DFT results

Q: What does DFT (PBE) give for TaVN2 (Pmm2, no. 25) (uniaxial strain ε = -1% along [100])?
A: The minimum optical phonon frequency ω_min at the Γ point (imaginary modes negative) is 235.9 cm^-1.

Q: What does rev-vdW-DF2 give for arsenous iodide (AsI3) (P63, no. 173)?
A: The minimum optical phonon frequency ω_min at the Γ point (imaginary modes negative) is 37.80 cm^-1.

Q: What does DFT (PBEsol) give for ordered Sc0.75Al0.25N (P4/mmm, no. 123) (uniaxial strain ε = +1.2% along [110])?
A: The minimum optical phonon frequency ω_min at the Γ point (imaginary modes negative) is -140.6 cm^-1.

Task: estimate the PET-OMat-S (machine-learned potential) result for chromium diphosphide (CrP2) (P6/mmm, no. 191) (remark: not the ground state).
Answer: minimum optical phonon frequency ω_min at the Γ point (imaginary modes negative) -177.8 cm^-1

Task: estimate the MACE-MPA-0 (machine-learned potential) result for RuCoNiSi6 (P3m1).
Answer: minimum optical phonon frequency ω_min at the Γ point (imaginary modes negative) 71.96 cm^-1

Task: estimate the PET-MAD-S 1.6 (machine-learned potential) result for CsGaF4 (I-4m2, no. 119).
Answer: minimum optical phonon frequency ω_min at the Γ point (imaginary modes negative) -51.58 cm^-1

Task: estimate the DFT (PBEsol) result for ordered GaP0.25As0.75 (Amm2, no. 38) (biaxially strained by -1.5% in the (001) plane).
Answer: minimum optical phonon frequency ω_min at the Γ point (imaginary modes negative) 56.41 cm^-1

Q: What does PET-OMat-S (machine-learned potential) give for Li2Co3TaO8 (R-3m, no. 166)?
A: The minimum optical phonon frequency ω_min at the Γ point (imaginary modes negative) is 91.62 cm^-1.

Task: estimate the MACE-MPA-0 (machine-learned potential) result for Li2ReMoO6 (R-3, no. 148).
Answer: minimum optical phonon frequency ω_min at the Γ point (imaginary modes negative) 156.0 cm^-1

Task: estimate the MACE-MPA-0 (machine-learned potential) result for ordered Hf0.5Zr0.5N (P-3m1, no. 164).
Answer: minimum optical phonon frequency ω_min at the Γ point (imaginary modes negative) 92.05 cm^-1

Q: What does SevenNet-0 (machine-learned potential) give for ordered W0.25Mo0.75N (P-6m2, no. 187)?
A: The minimum optical phonon frequency ω_min at the Γ point (imaginary modes negative) is 52.55 cm^-1.

Task: estimate the MACE-MPA-0 (machine-learned potential) result for CsNaNiF6 (F-43m, no. 216).
Answer: minimum optical phonon frequency ω_min at the Γ point (imaginary modes negative) -93.67 cm^-1

Task: estimate the SevenNet-0 (machine-learned potential) result for ordered Mg0.5Zn0.5Sn2O5 (Amm2, no. 38).
Answer: minimum optical phonon frequency ω_min at the Γ point (imaginary modes negative) 70.78 cm^-1

Task: estimate the r2SCAN meta-GGA result for Ge3Si (P-4m2) (+1% uniaxial strain along [001]).
Answer: minimum optical phonon frequency ω_min at the Γ point (imaginary modes negative) 95.78 cm^-1

Task: estimate the DFT (PBEsol) result for Al2InGa3As6 (P31m, no. 157).
Answer: minimum optical phonon frequency ω_min at the Γ point (imaginary modes negative) 52.47 cm^-1

Q: What does PET-OMAD-S (machine-learned potential) give for LiAg2Al2 (P4/nmm, no. 129)?
A: The minimum optical phonon frequency ω_min at the Γ point (imaginary modes negative) is 38.86 cm^-1.

Q: What does rev-vdW-DF2 give for HfSSe (P3m1, no. 156)?
A: The minimum optical phonon frequency ω_min at the Γ point (imaginary modes negative) is 99.35 cm^-1.

Task: estimate the vdW-DF-cx result for PtCu3 (Pm-3m, no. 221).
Answer: minimum optical phonon frequency ω_min at the Γ point (imaginary modes negative) 140.8 cm^-1

Q: What does PET-OMAD-S (machine-learned potential) give for SrSiSb (R3)?
A: The minimum optical phonon frequency ω_min at the Γ point (imaginary modes negative) is -60.42 cm^-1.

Q: What does DFT (PBE) give for ScCuS2 (P3m1, no. 156)?
A: The minimum optical phonon frequency ω_min at the Γ point (imaginary modes negative) is 95.10 cm^-1, the average high-frequency dielectric constant is 10.44 and the n_avg (long-wavelength limit, mean over directions) is 3.230.

Q: What does MACE-MPA-0 (machine-learned potential) give for Sr3ZrTiO7 (I4mm)?
A: The minimum optical phonon frequency ω_min at the Γ point (imaginary modes negative) is -196.7 cm^-1.

Task: estimate the DFT-LDA result for magnesium metasilicate (MgSiO3) (C2/m, no. 12).
Answer: minimum optical phonon frequency ω_min at the Γ point (imaginary modes negative) 155.9 cm^-1, average high-frequency dielectric constant 2.963 and n_avg (long-wavelength limit, mean over directions) 1.722
Measurements on MgSiO3 (Pbca) find an electronic permittivity of 2.66 (along c, 60 K, polarised infrared reflectance). Measurements on MgSiO3 (phase not stated) find a refractive index of 1.65 (at 589 nm).

Task: estimate the MACE-MPA-0 (machine-learned potential) result for ordered Sc0.25Ga0.25Al0.5N (P3m1, no. 156).
Answer: minimum optical phonon frequency ω_min at the Γ point (imaginary modes negative) 89.88 cm^-1

Q: What does DFT (PBEsol) give for a free-standing 2D crystal of yttrium trichloride (YCl3) (biaxially strained in plane by +1.5%)?
A: The minimum optical phonon frequency ω_min at the Γ point (imaginary modes negative) is 48.44 cm^-1.